Simulation summary

Compound	Space group	Theory	Remark	Result	observed
Pt1 S2 Y4	R3̄m, no. 166	r2SCAN+rVV10	-	shear modulus 34 GPa; Young's modulus 89 GPa	-
BaZrO3	I4/mcm	r2SCAN	-	volume 14.9 Å³ per atom	BaZrO3 (Pm-3m): volume = 14.73 Å³/atom (diffraction)
Ge2 La1 Pt2	P4/nmm, no. 129	r2SCAN+rVV10	-	volume 19.2 Å³ per atom	-
Pd1 Ti3	P4/mmm, no. 123	r2SCAN	the magnetic order is undecided	largest atomic moment 1.09 μB; magnetisation 0.56 T; size of the spin polarisation at Fermi level 9 %; lead of parallel spins over the best other order -8 meV per magnetic atom	-
GdMn3V4O12	Im-3	r2SCAN+U	-	largest atomic moment 6.97 μB; magnetisation 1.52 T; lead of parallel spins over the best other order 1 meV per magnetic atom	-
Cr1 Ta2	I4/mmm, no. 139	r2SCAN+rVV10	-	density 14.57 g/cm³; energy above competing phases 58 meV/atom; cohesive energy 6.75 eV/atom; states at Fermi level 0.86 per eV per atom	-
Ag1 Ga1 Se5 Zn3	P1, no. 1	r2SCAN+rVV10	-	magnetic moment 0.00 μB per atom	-
Mn2 O6 Te1	P4₂/mnm, no. 136	r2SCAN+U	-	density 5.61 g/cm³; energy above competing phases -40 meV/atom	density = 5.69 g/cm³ (trirutile, powder, 293 K, pycnometry)
Ba3 Ni1 O4	R3̄, no. 148	r2SCAN+U	-	formation energy -2.40 eV per atom	-
Ba1 Cd1 F1 Sb1	P4/nmm, no. 129	G0W0@r2SCAN	-	calculated band gap by G0W0 1.07 eV	-
O5 Te2	P2₁, no. 4	HSE06	-	calculated least direct gap 3.42 eV	-
MnFeP2	Pmc21	r2SCAN	-	volume 11.8 Å³ per atom	-